Computed values

Br3Cl3Cs2Cu2 in Cm, ε = +1.6% along [010], all other strain components zero by PBEsol → average nearest-neighbor distance 2.601 Å, shortest Cl–neighbor distance in the first coordination shell 2.271 Å, longest Cl–X distance (X = first-shell neighbor) 2.515 Å
O6Pb2TiZr in P4mm by PBE → energy relative to the Pmm2 phase -7.70 meV atom⁻¹
Ga3Ta in I4/mmm by PBE → V/N 16.1 Å³/atom; vs expt.: volume 16.05 Å³/atom (diffraction)
Mg3Bi in Pm-3m by LDA (remark: doubtful) → avg. Fermi velocity vF 10.28 10⁵ m/s, G_Hill 16.10 GPa, polycrystalline Young's modulus (Hill) 43.43 GPa, elastic stiffness coefficient c44 19.55 GPa, Poisson's ratio (Voigt–Reuss–Hill average) 0.348, polycrystalline longitudinal elastic wave velocity vl 3.699 km s⁻¹
rocksalt ClNa in Fm-3m by PBEsol → average high-frequency dielectric constant 2.565, long-wavelength index of refraction (isotropic average) 1.602, birefringence (ne − no) 0.000; vs expt.: electronic permittivity 2.25 (ClNa structure, square of refractive index), refractive index 1.54 (approximate)
B2MgO6Zr in R-3 by PBE → harmonic average of the effective mass of holes over crystal directions 2.263 m_0
FLi4Mn3O6 in C2/m by PBE+U → net magnetic moment μ 0.00 Bohr magnetons per atom
GaSi in I-4m2, constrained to the SiSn lattice by LDA → average nearest-neighbor distance 2.735 Å, ⟨d⟩ from the Ga site to its 6 NNs 2.813 Å
Nb2S5 in I4/mmm by SevenNet-0 (machine-learned potential) → elastic stiffness coefficient c44 8.72 GPa, Poisson's ratio (Voigt–Reuss–Hill average) 0.364, polycrystalline longitudinal elastic wave velocity vl 6.304 km s⁻¹, transverse wave speed cT in a polycrystalline solid 2.916 km s⁻¹, Debye temperature from elastic constants 300.4 K
NbO8ScSi2 in I-4m2 by PBE (remark: without LO-TO splitting) → highest Γ-point phonon frequency 1005 cm⁻¹
Al2GaN3 in P3m1, biaxially strained by +1.5% in the (10-10) plane by GW (G₀W₀@PBE) → calculated smallest valence-to-conduction band gap at the same k-point 4.108 eV; vs expt.: Al2GaN3 (alloy, P63mc): band gap 4.87 eV (film, optical transmittance and reflectance)
La3Pb in Pm-3m by PBE+rVV10L (remark: doubtful) → avg. Fermi velocity vF 3.045 10⁵ m/s
Ba3HfO9Zr2 in Cmmm, biaxially strained by +0.5% in the (001) plane by PBE → V/N 15.2 Å³/atom
AlGa3O6 in Cm, biaxially strained by -0.8% in the (001) plane by PBEsol → longest Ga–X distance (X = first-shell neighbor) 2.080 Å, lattice strain perpendicular to the (001) planes 0.512 %
Na2Nb2O3Se3 in R3 by HSE06 → calculated electronic band gap 1.27 eV
Be2ClN2Y in P-6m2, biaxially strained by +1.6% in the (0001) plane by GLLB-SC (remark: doubtful) → harmonic average of the effective mass of holes over crystal directions 1.482 m_0
C2Zr3 in P63/mmc by SCAN (remark: doubtful: it includes the strain energy of another functional's geometry) → formation energy per atom -0.86 eV/atom
CSi7 in R3, biaxially strained by -0.8% in the (0001) plane by PBEsol → lattice strain perpendicular to the (0001) planes 0.482 %
CaBeS4 in P21/c by PBE → ⟨d⟩ from the Ca site to its 6 NNs 2.782 Å
GeHfRh in P-62m, uniaxially strained by +2% along [0001] by LDA → near-Fermi-level density of states (DOS, window half-width ≈ 0.2 eV) 0.595 states/eV per atom, E(ε) − E(0) 2.853 meV atom⁻¹, axial stress under uniaxial loading (tensile positive) 3.125 GPa
S7Sn3TeZr in R3m by SevenNet-0 (machine-learned potential) → G_Hill 13.77 GPa, polycrystalline Young's modulus (Hill) 35.70 GPa, elastic stiffness coefficient c11 50.61 GPa, elastic stiffness coefficient c12 19.75 GPa, elastic stiffness coefficient c13 17.25 GPa, elastic stiffness coefficient c33 52.99 GPa
GeNb2Si3Ta2 in Pm, biaxially strained by +0.75% in the (001) plane by PBEsol+SOC → near-Fermi-level density of states (DOS, window half-width ≈ 0.2 eV) 0.419 states/eV per atom
Hg2ZnN2 in I4/mmm by PET-MAD-S 1.6 (machine-learned potential) → elastic stiffness coefficient c44 18.10 GPa
Na2TaNbO6 in P4/mmm by PBE → formation energy per atom -2.56 eV/atom